With DFT-HSE06, we obtain for a substitutional antimony impurity at the bismuth site (Sb_Bi) (site 2 of 4) in K2Bi8Se13 (P-1, triclinic) (1 in every 16 substituted) a lattice parameter a of 4.180 Å, a b of 12.31 Å, a c-axis lattice parameter of 13.90 Å, a ⟨d_NN⟩ (dopant site, 6-fold coordination) of 2.918 Å and a change in average atomic volume of -0.089 %.
Calculations on WNi2 (P6/mmm, hexagonal) with DFT-PBEsol yield a lattice parameter a of 4.048 Å, a c-axis lattice parameter of 2.531 Å, a mass per unit volume of 13.93 g/cm³, an average nearest-neighbour interatomic distance of 2.401 Å and a smallest interatomic separation of 2.337 Å.
Calculations on a silver substitutional (Ag_Fe) in γ-iron (1 in every 27 substituted) with DFT-r2SCAN yield a lattice parameter a of 3.672 Å, a ⟨d_NN⟩ (dopant site, 12-fold coordination) of 2.620 Å and a change in average atomic volume of 1.514 %.
Experiment gives TiS3 (P21/m) a = 4.948, b = 3.379, c = 8.748 Å (single crystal, single-crystal X-ray diffraction, on the paper's own axes) and a density of 3.25 g/cm³ (x-ray). Calculations on TiS3 (titanium trisulfide) (P21/m, monoclinic) with HSE06+D3 yield a lattice parameter a of 4.945 Å, a b of 3.378 Å, a c-axis lattice parameter of 8.901 Å, a mass per unit volume of 3.242 g/cm³, an average nearest-neighbour interatomic distance of 2.226 Å and a lattice parameter β (conventional cell) of 96.97 °.
With DFT-PBEsol, we obtain for Ir5Rh4Co (P4/mmm, tetragonal) a lattice parameter a of 2.681 Å, a c-axis lattice parameter of 18.73 Å, a mass per unit volume of 17.66 g/cm³, an average nearest-neighbour interatomic distance of 2.646 Å and a smallest interatomic separation of 2.564 Å.
With DFT-r2SCAN, we obtain for La8Zn (I4/mmm, tetragonal) a lattice parameter a of 10.95 Å, a c-axis lattice parameter of 5.068 Å, a mass per unit volume of 6.430 g/cm³, an average nearest-neighbour interatomic distance of 3.440 Å and a smallest interatomic separation of 3.395 Å.
With DFT-r2SCAN, we obtain for Mg3Y3RhAgAu (P-6, hexagonal) a lattice parameter a of 7.582 Å, a c-axis lattice parameter of 4.032 Å, a mass per unit volume of 6.183 g/cm³, an average nearest-neighbour interatomic distance of 2.849 Å and an average distance between Au and its 6 nearest neighbours of 2.757 Å.
Calculations on a substitutional lead impurity at the niobium site (Pb_Nb) in ZrNbMn4 (F-43m, cubic) (1 in every 4 substituted) with DFT-PBEsol yield a lattice parameter a of 6.866 Å, a ⟨d_NN⟩ (dopant site, 16-fold coordination) of 2.903 Å and a change in average atomic volume of 1.272 %.
With DFT-r2SCAN, we obtain for a substitutional strontium impurity at the barium site (Sr_Ba) in rhombohedral Ba2BiSbO6 (1 in every 8 substituted) a lattice parameter a of 6.074 Å, a c-axis lattice parameter of 14.66 Å, a ⟨d_NN⟩ (dopant site, 3-fold coordination) of 2.607 Å and a change in average atomic volume of -0.663 %.
With DFT-r2SCAN, we obtain for AuAg12Sn3 (Amm2, orthorhombic) a lattice parameter a of 4.814 Å, a b of 11.96 Å and a c-axis lattice parameter of 10.24 Å.
Calculations on In4Al3P7 (R3m, rhombohedral) with DFT-r2SCAN yield a lattice parameter a of 4.043 Å and a c-axis lattice parameter of 69.56 Å.
Calculations on a substitutional vanadium impurity at the manganese site in MnCu2Ga (Fm-3m, cubic) (1 in every 8 substituted) with DFT-PBEsol yield a lattice parameter a of 5.850 Å, a ⟨d_NN⟩ (dopant site, 8-fold coordination) of 2.564 Å and a change in average atomic volume of 0.336 %.
With DFT-r2SCAN, we obtain for a substitutional indium impurity at the aluminum site (In_Al) (next to 2 P and 2 Sb) in Ga4Al2P3Sb3 (Cm, monoclinic) (1 in every 6 substituted) a lattice parameter a of 13.59 Å, a b of 4.118 Å, a c-axis lattice parameter of 11.69 Å, a ⟨d_NN⟩ (dopant site, 4-fold coordination) of 2.684 Å and a change in average atomic volume of 1.117 %.
With r²SCAN+rVV10, we obtain for a substitutional tantalum impurity at the lead site (Ta_Pb) in alpha-lead monoxide (1 in every 16 substituted) a lattice parameter a of 3.990 Å, a c-axis lattice parameter of 4.830 Å, a ⟨d_NN⟩ (dopant site, 4-fold coordination) of 1.948 Å and a change in average atomic volume of -3.080 %.
Calculations on a substitutional tungsten impurity at the gallium site (W_Ga) in β-gallium(II) selenide (1 in every 16 substituted) with r²SCAN+D3(BJ) yield a lattice parameter a of 3.765 Å, a c-axis lattice parameter of 16.05 Å, a ⟨d_NN⟩ (dopant site, 4-fold coordination) of 2.442 Å and a change in average atomic volume of 0.133 %.
With DFT-PBEsol, we obtain for Mg substituting for Li in Li2Sn2Se3 (P-1) (1 in 10) a lattice parameter a of 4.256 Å, a b of 6.613 Å, a c-axis lattice parameter of 6.981 Å, a ⟨d_NN⟩ (dopant site, 6-fold coordination) of 2.700 Å and a change in average atomic volume of 1.173 %.
Experiment gives CoN2O2I (Pnma) a = 10.58, b = 3.86, c = 12.66 Å (diffraction, on the paper's own axes). Calculations on CoN2O2I (Pnma, orthorhombic) with r²SCAN+D3(BJ) yield a lattice parameter a of 10.32 Å, a b of 3.826 Å and a c-axis lattice parameter of 12.54 Å.
With DFT-r2SCAN, we obtain for ScPd6Sb (P4/mmm, tetragonal) a lattice parameter a of 5.627 Å and a c-axis lattice parameter of 4.020 Å.
Calculations on Mg2CuGaS4 (I-42m, tetragonal) with DFT-r2SCAN yield a lattice parameter a of 5.494 Å and a c-axis lattice parameter of 10.92 Å.
With DFT-r2SCAN, we obtain for a substitutional titanium impurity at the niobium site (Ti_Nb) in NbWCo4 (P-3m1, trigonal) (1 in every 6 substituted) a lattice parameter a of 4.664 Å, a c-axis lattice parameter of 7.651 Å, a ⟨d_NN⟩ (dopant site, 16-fold coordination) of 2.777 Å and a change in average atomic volume of -0.389 %.
With DFT-r2SCAN, we obtain for a substitutional indium impurity at the magnesium site (In_Mg) (next to 8 Mg) in Mg14YSc (P4/mmm, tetragonal) (dopant: In, 3.57%) (remark: doubtful: differences from other cells or methods may come from unequal k-meshes, smearings or other settings) a lattice parameter a of 6.922 Å, a c-axis lattice parameter of 7.722 Å, a ⟨d_NN⟩ (dopant site, 8-fold coordination) of 3.043 Å and a change in average atomic volume of -0.273 %.
With DFT-r2SCAN, we obtain for ScTi2Co3 (P4/mmm, tetragonal) a lattice parameter a of 3.026 Å, a c-axis lattice parameter of 9.208 Å, a mass per unit volume of 6.251 g/cm³, an average nearest-neighbour interatomic distance of 2.588 Å and a smallest interatomic separation of 2.539 Å.
Calculations on a substitutional silicon impurity at the germanium site (Si_Ge) (site 2 of 3) in HoCr6Ge6 (P6/mmm, hexagonal) (dopant: Si, 5.56%) with DFT-PBEsol yield a lattice parameter a of 5.026 Å, a c-axis lattice parameter of 8.206 Å, a ⟨d_NN⟩ (dopant site, 6-fold coordination) of 2.488 Å and a change in average atomic volume of -0.370 %.
With DFT-r2SCAN, we obtain for Y6CoCu5 (C2/m, monoclinic) a lattice parameter a of 8.428 Å, a b of 14.58 Å and a c-axis lattice parameter of 4.866 Å.
With DFT-PBEsol, we obtain for a substitutional magnesium impurity at the titanium site (Mg_Ti) in ScHf2Zr4Ti (P4/mmm, tetragonal) (1 in every 4 substituted) a lattice parameter a of 4.415 Å, a c-axis lattice parameter of 8.830 Å, a ⟨d_NN⟩ (dopant site, 12-fold coordination) of 3.141 Å and a change in average atomic volume of 0.631 %.
With DFT-PBEsol, we obtain for NpSbSe (P4/nmm) a lattice parameter a of 4.105 Å and a c-axis lattice parameter of 8.439 Å.
With rVV10, we obtain for a substitutional cadmium impurity at the zinc site (Cd_Zn) (site 2 of 2) in ZnSbN (Cm, monoclinic) (1 in every 10 substituted) a lattice parameter a of 8.071 Å, a b of 3.382 Å, a c-axis lattice parameter of 11.01 Å, a ⟨d_NN⟩ (dopant site, 7-fold coordination) of 2.976 Å and a change in average atomic volume of 2.369 %.
With r²SCAN+D3(BJ), we obtain for Ge substituting for Ga (site 2 of 2) in InGaSe2 (Pmm2) (1 in 8) a lattice parameter a of 3.916 Å, a b of 16.52 Å, a c-axis lattice parameter of 6.755 Å, a ⟨d_NN⟩ (dopant site, 4-fold coordination) of 2.574 Å and a change in average atomic volume of 0.393 %.
With DFT-r2SCAN, we obtain for Zn substituting for Al in Al2CS (P-4m2) (1 in 16) a lattice parameter a of 3.449 Å, a c-axis lattice parameter of 5.118 Å, a ⟨d_NN⟩ (dopant site, 2-fold coordination) of 2.060 Å and a change in average atomic volume of 0.398 %.
With DFT-r2SCAN, we obtain for Sc5ZrSb6 (C2/m) a lattice parameter a of 7.185 Å, a b of 12.46 Å, a c-axis lattice parameter of 7.189 Å, a mass per unit volume of 5.728 g/cm³, an average nearest-neighbour interatomic distance of 2.933 Å and a lattice parameter β (conventional cell) of 109.4 °.
With DFT-r2SCAN, we obtain for As substituting for In in CdIn2O4 (I41/amd) (1 in 8) a lattice parameter a of 6.504 Å, a c-axis lattice parameter of 9.189 Å, a ⟨d_NN⟩ (dopant site, 6-fold coordination) of 2.155 Å and a change in average atomic volume of -0.170 %.
Calculations on a substitutional aluminum impurity at the gallium site (Al_Ga) (next to 4 Ni and 8 Rh) in Rh4NiAuGa2 (P4/mmm, tetragonal) (1 in every 8 substituted) with DFT-PBEsol yield a lattice parameter a of 4.001 Å, a c-axis lattice parameter of 6.818 Å, a ⟨d_NN⟩ (dopant site, 12-fold coordination) of 2.631 Å and a change in average atomic volume of -0.079 %.